Calculations on SrAgSi3 (space group I4mm, tetragonal) (-1.2% biaxial strain in the (110) plane) with PBEsol yield an average volume per atom of 19 Å^3/atom.

With PET-OMAD-S (machine-learned potential), we obtain for CrB-type YGe (-0.8% biaxial strain in the (001) plane) an average volume per atom of 22 Å^3/atom.

In the lab, unstrained AgSnF6 (P-1) shows a volume of 14.73 Å³/atom (diffraction). Calculations on AgSnF6 (space group P-1, triclinic) (+3% biaxial strain in the (001) plane) with LDA yield an average volume per atom of 13 Å^3/atom.

Calculations on TiNbC (space group I41md, tetragonal) with SevenNet-l3i5 (machine-learned potential) yield an average volume per atom of 14 Å^3/atom.

With PET-MAD-S 1.6 (machine-learned potential), we obtain for Li2PbGeS3Se (space group Cm) (-1% biaxial strain in the (010) plane) an average volume per atom of 22 Å^3/atom.

With HSE06, we obtain for ordered BaS0.25Se0.75 (space group R-3m, rhombohedral) an average volume per atom of 36 Å^3/atom.

Calculations on Sn5S4Se (space group I4/mmm) with r2SCAN yield an average volume per atom of 25 Å^3/atom.

Calculations on cristobalite-like GeSe2 (space group I-42d, tetragonal) with PBEsol yield an average volume per atom of 27 Å^3/atom.

With PBEsol, we obtain for BaRaCaSeO6 (space group F-43m) an average volume per atom of 14 Å^3/atom.

With r2SCAN, we obtain for Mg3HgS4 (space group P-43m) (at 4 GPa) an average volume per atom of 22 Å^3/atom.

Calculations on Sr2CuZnO4 (space group P4/mmm, tetragonal) (-1% biaxial strain in the (001) plane) with CHGNet 0.3.0 (machine-learned potential) yield an average volume per atom of 16 Å^3/atom.

With optB88-vdW, we obtain for Nb2Ni3Co (space group R-3m, rhombohedral) (at 10 GPa) an average volume per atom of 12 Å^3/atom.

Calculations on CaZnGa2Al (space group I-4m2, tetragonal) (-1.5% biaxial strain in the (001) plane) with r2SCAN yield an average volume per atom of 19 Å^3/atom.

With rev-vdW-DF2, we obtain for RuRh2Pt (space group I-4m2, tetragonal) (+1.5% uniaxial strain along [001]) an average volume per atom of 14 Å^3/atom.

With PET-OMAD-S+D3(BJ) (machine-learned potential), we obtain for CdHgZn5S7 (space group R3m) an average volume per atom of 20 Å^3/atom.

In experiments on unstrained WO3 (P21/c), the volume is 13.22 Å³/atom (diffraction). With r2SCAN, we obtain for WO3 (space group P-421m) (+0.75% biaxial strain in the (001) plane) an average volume per atom of 14 Å^3/atom.

With r2SCAN+D3(BJ)-ATM, we obtain for TiMo3 (space group Immm, orthorhombic) an average volume per atom of 15 Å^3/atom.

With r2SCAN, we obtain for Ca3CdO4 (space group Pmmm, orthorhombic) an average volume per atom of 14 Å^3/atom.

In experiments on unstrained VNi2 (Immm), the volume is 11.57 Å³/atom (diffraction). With PET-OMAD-S (machine-learned potential), we obtain for Pt2Mo-type VNi2 (space group Immm) (-1.6% biaxial strain in the (001) plane) an average volume per atom of 11 Å^3/atom.

With HISS, we obtain for Ta5Au (space group C2/m, monoclinic) an average volume per atom of 18 Å^3/atom.

With N12, we obtain for Cr6MnCoSn4 (space group I4mm, tetragonal) (remark: doubtful) an average volume per atom of 14 Å^3/atom.

With MS-B86bl, we obtain for chalcopyrite Ga0.5Al0.5N an average volume per atom of 11 Å^3/atom.

With PBEsol, we obtain for Al3NPAs (space group Imm2, orthorhombic) (-2% biaxial strain in the (001) plane) an average volume per atom of 17 Å^3/atom.

Calculations on chalcopyrite ZnSiP2 (+1% biaxial strain in the (100) plane) with r2SCAN yield an average volume per atom of 19 Å^3/atom.

With PET-OMAD-S+D3(BJ) (machine-learned potential), we obtain for CaZn2PI3 (space group Pm, monoclinic) an average volume per atom of 29 Å^3/atom.

Calculations on Hf3Pt3Ge2C (space group I-4m2, tetragonal) with HSE06 yield an average volume per atom of 18 Å^3/atom.

With r2SCAN, we obtain for BaGe3Si (space group I4mm, tetragonal) an average volume per atom of 24 Å^3/atom.

With r2SCAN, we obtain for In3NAsSb (space group P3m1, trigonal) an average volume per atom of 26 Å^3/atom.

With N12, we obtain for CdSnPAs (space group I212121, orthorhombic) an average volume per atom of 26 Å^3/atom.

Calculations on NiAuSn (space group I4/mmm, tetragonal) (+1.5% uniaxial strain along [100]) with LDA yield an average volume per atom of 17 Å^3/atom.

With PET-MAD-S 1.6 (machine-learned potential), we obtain for MgK2ZnH2F4 (space group I4/mmm, tetragonal) an average volume per atom of 13 Å^3/atom.

With PBEsol, we obtain for LiRhS2 (space group P-3m1, trigonal) an average volume per atom of 15 Å^3/atom.